With rev-vdW-DF2, we obtain for monoclinic manganese phosphorus trisulfide (MnPS₃) in C2/m, #12 (+3% biaxial strain in the (001) plane) a calculated Eg (direct) of 1.172 eV. Measurements on unstrained MnPS3 (monoclinic, C2/m) find a band gap of 3.0 eV. With PBEsol, we obtain for paraelectric LiNbO3 in R-3c a calculated Eg (direct) of 2.716 eV. Measurements on LiNbO3 (R3c) find a smallest direct gap of 4.3 eV (single crystal, 298 K, direct transition). Calculations on WMoS4 in P-6m2 (at 4.5 GPa) with B3LYP yield a calculated Eg (direct) of 2.647 eV. Experiment gives WMoS4 (alloy, P63/mmc) at ambient pressure a smallest direct gap of 1.92 eV (80 K, reflectance). Calculations on trigonal ordered Cd₀.₅Hg₀.₅Se₀.₅Te₀.₅ in P3m1, #156 with HSE06 yield a calculated Eg (direct) of 0.344 eV. Calculations on rhombohedral zinc metastannate (ZnSnO₃) in R32, #155 (at 5 GPa) with r2SCAN yield a calculated Eg (direct) of 2.094 eV. Experimentally, ZnSnO3 (R-3) at ambient pressure has a band gap of 3.7 eV (powder, optical absorption). Calculations on orthorhombic silver copper sulfide (AgCuS) in Cmcm, #63 (+2.4% uniaxial strain along [100]) with HSEsol yield a calculated Eg (direct) of 1.362 eV. Measurements on unstrained AgCuS (room-temperature orthorhombic (beta), Cmc21) find a band gap of 0.9 eV (optical diffuse reflectance). With HSE06@PBE, we obtain for trigonal ordered Hg₀.₂₅Zn₀.₇₅S in P3m1, #156 (+1.5% biaxial strain in the (0001) plane) a calculated Eg (direct) of 1.774 eV. Calculations on monoclinic Ge₂BiSb₃Te₈ in Pm, #6 (-1% biaxial strain in the (001) plane) with PBE0@PBE (remark: doubtful: the step to a band edge, which was taken from another method's bands, may not hold here) yield a calculated Eg (direct) of 1.031 eV. Calculations on rhombohedral Li₂MgSi₂O₆ in R3̄, #148 with rSCAN yield a calculated Eg (direct) of 4.458 eV. Calculations on wurtzite SiGe in P63mc (-2.4% uniaxial strain along [11-20]) with PBE0 yield a calculated Eg (direct) of 1.793 eV. Calculations on trigonal Ge₂SbAsTe₅ in P3m1, #156 (-1.6% uniaxial strain along [1-100]) with rev-vdW-DF2 (remark: doubtful: the gap is so narrow that the bands may be crossed or inverted) yield a calculated Eg (direct) of 0.218 eV. With PBE, we obtain for trigonal CdZn₂Te₃ in P3m1, #156 a calculated Eg (direct) of 0.701 eV.